Simulation summary

TaWS4, sheet / DFT (PBEsol) / lattice parameter along the a axis: 3.232 Å / unit-cell parameter b: 5.614 Å / ⟨d$_{NN}$⟩: 2.416 Å / distance between the outermost atomic planes: 3.127 Å / minimum first-shell coordination distance d$_{min}$ of W: 2.409 Å / longest W–X distance (X = first-shell neighbor): 2.414 Å
beta-cristobalite silica (space group Fd$\bar{3}$m) / GW (G0W0@PBE) / calculated bandgap: 8.39 eV [observed: SiO2 (phase not stated): band gap = 9.0 eV (indirect)]
TiTaRuCu (space group F-43m), at 2 GPa / optB86b-vdW / DOS near E$_F$ (about ±0.2 eV): 0.783 states/eV per atom / mean Fermi velocity ⟨v$_F$⟩: 2.685 10⁵ m/s
Heusler VMn$_2$Al (space group Fm$\bar{3}$m) / r2SCAN meta-GGA (remark: doubtful: the average over energy may be far from the value at the Fermi level itself, and can even change the other way) / degree of spin polarisation around E$_F$: 4.14 %
InBN2 (space group R3m) / PET-OMat-S (machine-learned potential) (remark: doubtful: the cell is unstable against strain in DFT) / c$_{11}$: -169.0 GPa / c$_{12}$: 491.3 GPa / c$_{13}$: 103.5 GPa / c$_{33}$: 488.9 GPa / c$_{44}$: 47.74 GPa
hexagonal CoNi$_3$ (space group P6$_3$/mmc) / DFT (PBEsol) / cell volume per atom: 10.4 Å3/atom
rhombohedral RbAsF$_6$ (rubidium hexafluoroarsenate) (space group R$\bar{3}$), uniaxial strain ∥ [0001]: -2.4%, transverse dimensions constant / DFT (PBE) / electron effective mass: 1.06 mₑ
Na2InPb (space group F-43m) / SevenNet-l3i5 (machine-learned potential) / cell volume per atom: 28.2 Å3/atom
HfSn$_2$S$_4$Se$_2$, 2D sheet, -1.2% in-plane biaxial strain / DFT (PBE) (remark: doubtful) / valence band maximum below the vacuum level: 6.28 eV
YScIn2N4 (space group Imma), Imma order with 46% unlike pairs / SCAN (remark: doubtful: it includes the strain energy of another functional's geometry) / relative energy E$_{rel}$ (reference: Cmmm ordering): -11.45 meV atom⁻¹
SnPtSe$_4$, 2D sheet, +2.4% in-plane biaxial strain / DFT (PBE) / valence band maximum below the vacuum level: 5.66 eV
wurtzite aluminum arsenide (space group P6$_3$mc) / DFT (PBEsol) / cell volume per atom: 23.0 Å3/atom [observed: AlAs (F-43m): volume = 22.67 Å³/atom (diffraction)]
zincblende barium sulfide / PBE+D3(BJ) / calculated minimum direct band gap: 3.420 eV [observed: BaS (phase not stated): smallest direct gap = 3.94 eV (2 K, at X)]
orthorhombic Zn$_2$NiH$_4$ (space group Cmmm) / PET-OMat-S (machine-learned potential) / lowest zone-center optical phonon frequency (negative if imaginary): -623.8 cm-1
fluorite zirconia / revPBE / cell volume per atom: 11.3 Å3/atom [observed: volume = 11.34 Å³/atom (diffraction)]
hexagonal AgNi$_3$In$_2$ (space group P$\bar{6}$m2) / DFT (PBE) / E$_{form}$: -0.02 eV/atom
orthorhombic Ba$_3$Al$_2$Sn$_2$ (space group Immm), ε$_{biax}$ = +2.4% in the (001) plane / DFT (PBEsol) / DOS near E$_F$ (about ±0.2 eV): 0.378 states/eV per atom / strain energy E$_s$: 8.291 meV atom⁻¹ / mean in-plane normal stress in the tension-positive convention: 1.593 GPa
monoclinic NiWO$_4$ (nickel tungstate) (space group P2/c), +2% [100] uniaxial strain / r2SCAN meta-GGA (remark: not the ground state; without LO-TO splitting) / highest Γ-point phonon frequency: 869 cm-1 [observed: unstrained NiWO4 (wolframite, monoclinic P2/c): highest zone-centre phonon = 890 cm⁻¹ (powder, Raman spectroscopy)]
Ta4ZrN5 (space group P-6m2) / PET-OMat-S (machine-learned potential) / cell volume per atom: 11.2 Å3/atom
Ti$_2$MoReSeS$_7$, 2D sheet / r2SCAN meta-GGA / DOS near E$_F$ (about ±0.2 eV): 0.184 states/eV per atom
orthorhombic MgZn$_2$HgSe$_4$ (space group Pmm2), ε$_{biax}$ = -0.5% in the (001) plane / HSE06@PBE / calculated minimum direct band gap: 1.526 eV
trigonal Mg$_2$CuO$_3$ (space group P$\bar{3}$m1) / MACE-MPA-0 (machine-learned potential) / cell volume per atom: 9.7 Å3/atom
tetragonal MnZnTe$_2$ (space group P$\bar{4}$m2), ε$_{biax}$ = -0.75% in the (001) plane / MACE-MPA-0 (machine-learned potential) / strain energy E$_s$: 0.518 meV atom⁻¹ / mean in-plane normal stress in the tension-positive convention: -0.357 GPa
rhombohedral Hf$_4$ZrN$_5$ (space group R$\bar{3}$m), ε$_{biax}$ = +2% in the (010) plane / r2SCAN meta-GGA / DOS near E$_F$ (about ±0.2 eV): 0.299 states/eV per atom